Computed values

PET-OMat-S (machine-learned potential) predicts that ordered Cs0.5K0.5Br [#164] has a formation energy from the elements of -1.86 eV per atom.
MACE-MPA-0+D3(BJ) (machine-learned potential) predicts that CaPbZrTiO6 [#6] (+1% biaxial strain in the (010) plane) has an E(ε) − E(0) of 1.069 meV/atom and a half-trace of the in-plane stress tensor (compression negative) of 1.206 GPa.
PET-OMat-S (machine-learned potential) gives MnCo3 [#123] a volume per atom of 11.4 Å³ per atom.
CHGNet 0.3.0 (machine-learned potential) predicts that HfVTiO6 [#156] (at 15 GPa) has a volume per atom of 9.3 Å³ per atom.
PBE gives Fe3RhN [#221] a magnetic moment per atom of 1.43 Bohr magnetons per atom. When it is measured, the net moment is 1.66 μB/atom (from the saturation magnetisation).
PBE gives ZrWN2 [P3m1] (on the lattice of TiWN2) (remark: doubtful) an average Fermi velocity of 2.638 10⁵ m/s.
B3LYP predicts that Ga5P3AsSb [Cm] has a computed Eg (direct) of 0.825 eV.
PBEsol gives CePrH4 [#166] a magnetic moment per atom of 0.52 Bohr magnetons per atom.
Stillinger-Weber (force field) predicts that CdZn6Se3Te4 [#160] (remark: without LO-TO splitting) has a maximum zone-center phonon frequency (no LO-TO splitting) of 316 1/cm.
PBEsol predicts that MoRu [P4/mmm] has a near-Fermi-level density of states (DOS, window half-width ≈ 0.2 eV) of 1.037 states/eV per atom and an average Fermi velocity of 6.128 10⁵ m/s.
SevenNet-0 (machine-learned potential) predicts that ScBa2Cu3O7 [#47] has a lowest zone-centre optic mode frequency (negative when imaginary) of 49.55 1/cm.
PBEsol predicts that B2NP [#156] (remark: doubtful: it includes the strain energy of another functional's geometry) has a formation energy from the elements of -0.32 eV per atom.